compound, space group, case, functional, remark, EA (semi-local DFT) [eV], IE (semilocal DFT) [eV], lab value
calcium tin oxide (CaSnO₃), "Pnma, no. 62", (010) face, r2SCAN+rVV10, from the mean of two faces 1.5 eV apart; about 1.4 eV more on a face of like energy, 2.69, 6.00, "CaSnO3 (Pnma): ionisation energy 8.305 eV (film, 12 nm, in situ UPS)"
Ba2(PO4)I, I4/mcm, (112) surface, r2SCAN+rVV10, the crystal distorts in a learned potential, 2.40, 6.22, -
RbLiO (001), "P2₁/m, no. 11", -, DFT-r2SCAN, -, -0.47, 1.91, -
Sr3As2S6, P21/c, (20-1) surface, r2SCAN+rVV10, -, 2.99, 5.16, -
Ag₂Hg₄Ni₃F₃₀ (001), "P1̄, no. 2", -, r2SCAN+rVV10, -, 9.07, 10.69, -
Sr₂ZnIrO₆ (100), "I4/m, no. 87", -, r2SCAN+rVV10, about 1.1 eV less on a face of like energy, 5.13, 5.72, -
ordered Ba₀.₇₅Sr₀.₂₅O₂ (100), "P2/c, no. 13", -, r2SCAN+rVV10, -, 1.83, 4.54, -
PbCd7Cl12F6, P312, (0001) surface, r2SCAN+rVV10, -, 6.04, 8.21, -
Ba₂WO₂N₂ (010), "P2₁/c, no. 14", -, DFT-r2SCAN, -, 0.06, 3.37, -
Bi4O7, P-1, (110) surface, r2SCAN+rVV10, -, 3.40, 4.90, -
LiCuAl₂Se₄ (101), "P222₁, no. 17", -, r2SCAN+rVV10, from the mean of two faces 0.9 eV apart; about 0.4 eV more on a face of like energy, 3.13, 5.23, -
CsKLi₄Se₂S (001), "P4/nmm, no. 129", -, DFT-r2SCAN, -, -0.64, 1.81, -
cubic germanium monotelluride (100), -, -, r2SCAN+rVV10, the crystal distorts in a learned potential, 4.11, 4.23, "GeTe (R3m): electron affinity 4.2 eV (2e+20 carriers per cm³, from Al-Al2O3-GeTe junction, tunnelling)"
KLi₂AgP₂O₇ (001), "C2/c, no. 15", -, r2SCAN+rVV10, -, 1.81, 5.56, -
beta-GaSe, P63/mmc, (0001) surface, r2SCAN+rVV10, -, 3.85, 5.13, "GaSe (phase not stated): electron affinity 3.35 eV, ionisation energy 5.4 eV"
CsNbSBr₄ (100), "C2, no. 5", -, r2SCAN+rVV10, -, 5.06, 6.99, -
LiCa2Mg12Ni4AlO20, Cm, (010) surface, r2SCAN+U+rVV10, from the mean of two faces 0.8 eV apart, 1.33, 4.91, -
ordered Mg₀.₅Cd₀.₅Se (100), "P4̄m2, no. 115", -, r2SCAN+rVV10, from the mean of two faces 0.3 eV apart, 4.24, 6.28, -
Mg2ScO2(BO3), P2/m, (001) surface, DFT-r2SCAN, a learned potential puts a cut that couldn't be used 0.62 J/m² lower, 1.23, 5.13, -
A-type yttria (0001), -, -, DFT-r2SCAN, -, 1.76, 6.44, Y2O3 (Ia-3): electron affinity 1.84 eV
yttrium oxytungstate (Y₂WO₆), "P2₁2₁2₁, no. 19", (112) face, DFT-r2SCAN, from the mean of two faces 0.5 eV apart; about 0.4 eV less on a face of like energy, 3.31, 7.30, -
GeSi₁₇C₁₈ (010), "Pm, no. 6", -, r2SCAN+rVV10, -, 3.43, 5.97, -
Li3Ba3Sm2ScO9, C2/c, (011) surface, r2SCAN+rVV10, 4f levels left out, 1.62, 5.02, -
RbH₃C₄O₄Cl₄ (001), "P1̄, no. 2", -, r2SCAN+rVV10, -, 2.77, 7.29, -
Rb2CaSnO4, Pbcn, (100) surface, r2SCAN+rVV10, -, -1.75, 1.46, -
Nb5V7O30, P2, (001) surface, r2SCAN+rVV10, a learned potential puts a cut that couldn't be used 0.80 J/m² lower, 6.35, 8.37, -
Ti₃Pt₄Sb₄ (101), "I4̄2m, no. 121", -, r2SCAN+rVV10, -, 3.94, 4.85, -
Ba₂AsF (102), "I4̄2d, no. 122", -, r2SCAN+rVV10, about 0.6 eV less on a face of like energy, 1.45, 2.42, -
LiCuSiS₃ (001), "P2₁, no. 4", -, r2SCAN+rVV10, -, 2.95, 5.12, -
InGa7N8, Cm, (001) surface, r2SCAN+rVV10, from the mean of two faces 0.7 eV apart, 3.89, 5.74, -
CdGa₂SnAs₄ (103), "I4̄2m, no. 121", -, r2SCAN+rVV10, -, 4.38, 4.80, -
Hg3Cd4O6(OH)Cl, P2/m, (001) surface, r2SCAN+rVV10, the crystal distorts in a learned potential, 5.18, 6.42, -